Computed values

compound; space group; system; lab value; method; remark; result
molybdenum hemicarbide; Pnma; -; -; OFR2; -; volume per atom 12 Å3/atom
SrNiPb3; I4mm; -; -; r²SCAN; -; enthalpy of formation -0.3 eV per atom
SrIn2SnO6; R-3; -; -; MS1; doubtful; harmonic mean of the directional hole effective masses 2.380 m₀
Sc8AsP3S4; R-3m; -; -; PET-OMAD-S (machine-learned potential); -; softest optical mode frequency at q = 0 (negative if unstable) 123.6 1/cm
CuCd2GaTe4; Pmn21; -; -; GGA-PBEsol; -; conduction-band effective mass 0.04 m₀
LaAuGa6; P4/mmm; -1.5% biaxial strain in the (001) plane; -; r²SCAN; -; "electronic density of states near the Fermi level (within about 0.2 eV) 0.260 states/eV per atom; strain-induced change in total energy 3.876 meV atom⁻¹; direction-averaged in-plane stress σip (positive for tension) -1.912 GPa"
HgZn5S4Te2; R3; -; -; r2SCAN-L; -; harmonic mean of the directional hole effective masses 0.332 m₀
ordered Mg0.5Zn0.5TeO4; P2; same cell size and shape as MgZnW2O8; -; rSCAN; -; conduction-band effective mass 0.32 m₀
beta-MoSi2; P6222; -0.8% biaxial strain in the (10-10) plane; unstrained MoSi2 (I4/mmm): volume 13.42 Å³/atom (diffraction); r²SCAN; -; volume per atom 13 Å3/atom
NaIF6; R-3m; -; -; GGA-PBEsol; -; median optical transition energy 7.444 eV
PbCd3SSe3; P3m1; -; -; GGA-PBEsol; -; conduction-band effective mass 0.22 m₀
C22F14; P21/c; -; -; DFT-LDA; -; harmonic mean of the directional hole effective masses 3.027 m₀
InGa4P2As3; Imm2; -; -; r²SCAN; -; theoretical energy gap 0.9 eV
ordered Mg0.5Hg0.25Zn0.25Se0.25Te0.75; Pm; -; -; r²SCAN; -; volume per atom 31 Å3/atom
PtCu8; I4/mmm; -; -; EAM (force field); -; bulk elastic modulus 130 GPa
Ba2Ag2ZnO2Se2; I4/mmm; -; -; M08-HX; -; theoretical energy gap 4.3 eV